trigonal HfMoS3Te in P3m1, No. 156, at 0.5 GPa by HSE06+D3(BJ) -> calculated band gap 0.00 eV
triclinic S2SeTe3Zn6 in P1, No. 1 by SCAN (remark: doubtful: it includes the strain energy of another functional's geometry) -> energy of formation -0.65 eV/atom
tetragonal AlInMn2 in P4/mmm, No. 123 by PET-OMat-S (machine-learned potential) -> bulk modulus 93 GPa
tetragonal IrMg2Si2 in P4/mbm, No. 127 by PBEsol -> energy of formation -0.49 eV/atom
L21 AlNbRu2, +1% [111] uniaxial strain by PBEsol -> volume 14.4 Å³/atom; vs expt.: unstrained AlNbRu2 (Fm-3m): volume = 14.43 Å³/atom (diffraction)
Mg3ZrIr4 in Im-3m by HISS+SOC -> calculated band gap 0.00 eV
tetragonal Ga2MgN4Si in I-42m, No. 121 by HSE06 -> calculated band gap 4.21 eV
orthorhombic AlGaIn2Sb4 in Amm2, No. 38 by r2SCAN (remark: doubtful: the gap is so narrow that the bands may be inverted) -> mean electron mass 0.03 m_e
monoclinic AgCdCl2I in Cm, No. 8 by PBEsol -> energy of formation -0.76 eV/atom
tetragonal AlB4N5 in I-4, No. 82 by DSH -> calculated band gap 6.00 eV
ZrCoAs in F-43m, +2.4% biaxial strain in the (001) plane by PET-OMat-S (machine-learned potential) (remark: without LO-TO splitting) -> top optical phonon 240 cm-1
trigonal Cd2Mg2SSe3 in P3m1, No. 156, biaxial ε∥ = -1%, (11-20) plane by PBEsol -> volume 26.0 Å³/atom
rhombohedral CCsO3 in R-3c, No. 167 by SevenNet-l3i5 (machine-learned potential) -> energy of formation -1.48 eV/atom
orthorhombic As2BaBeSr in Cmc2_1, No. 36 by PBEsol+D3(BJ) (remark: doubtful: it includes the strain energy of another functional's geometry) -> energy of formation -0.87 eV/atom
cubic AuNb6Rh in Pm-3, No. 200 by LDA (remark: doubtful: it includes the strain energy of another functional's geometry) -> energy of mixing from Nb3Rh and Nb3Au in the Pm-3n structure -2.486 meV/atom
TiSi2C3 in Pmm2 by PET-OMAD-S (machine-learned potential) -> volume 11.2 Å³/atom
tetragonal FPrSe in P4/nmm, No. 129, lattice parameters set to PrSF values by HSE06 -> largest spin moment on one atom 1.939 μB
trigonal C5Si3Ti2 in P3m1, No. 156, lattice parameters set to W2Si3C5 values by evGW0@r²SCAN -> calculated band gap 1.06 eV
tetragonal CaCsP in P4/nmm, No. 129 by PBEsol (remark: without LO-TO splitting) -> top optical phonon 244 cm-1
rhombohedral AlCTi2 in R-3m, No. 166 by r2SCAN -> energy of formation -0.78 eV/atom
trigonal As2Mg2Zn in P3m1, No. 156 by r2SCAN -> volume 20.0 Å³/atom
GeSi4C4Sn in I-4, -0.75% uniaxial strain along [001] by vdW-DF2 -> energy relative to the unstrained cell 0.547 meV/atom, uniaxial stress, positive in tension -1.601 GPa
tetragonal AcAgOTe in P4/nmm, No. 129 by CAM-B3LYP -> bulk modulus 60 GPa
triclinic As2BaCa8P4 in P1, No. 1 by PBEsol -> mean electronic relative permittivity 7.499, long-wavelength refractive index (mean over directions) 2.738
ScZrW4 in F-43m by vdW-DF3-opt2 -> density of states within about 0.2 eV of the Fermi level 0.675 states/eV per atom, shear modulus (Hill average) 79.87 GPa, Young's modulus (Hill average) 212.2 GPa, elastic constant C11 293.3 GPa, elastic constant C12 162.5 GPa, elastic constant C44 91.31 GPa
monoclinic Ge4PbSi3 in Pm, No. 6 by GFN1-xTB (tight binding) -> elastic Debye temperature 275.8 K
hexagonal titanium monoselenide (TiSe) in P6_3/mmc, No. 194, +1% [0001] uniaxial strain by r2SCAN -> volume 17.2 Å³/atom; vs expt.: unstrained TiSe (P63/mmc): volume = 17.06 Å³/atom (diffraction)
triclinic CoNiPt2 in P-1, No. 2 by vdW-DF-cx -> density of states within about 0.4 eV of the Fermi level 1.291 states/eV per atom, spin polarisation near the Fermi level -57.95 %, largest spin moment on one atom 1.855 μB
cubic BiLiMgPt in F-43m, No. 216 by r2SCAN -> bulk modulus 82 GPa
tetragonal GaPdRhTi in I-4m2, No. 119 by PET-OMAD-S (machine-learned potential) (remark: without LO-TO splitting) -> top optical phonon 247 cm-1
Be3HgTe4 in P-43m by LDA (remark: doubtful) -> mean electronic relative permittivity 9.255, long-wavelength refractive index (mean over directions) 3.042
tetragonal AgAuSn2 in P4/mmm, No. 123 by LDA -> volume 20.5 Å³/atom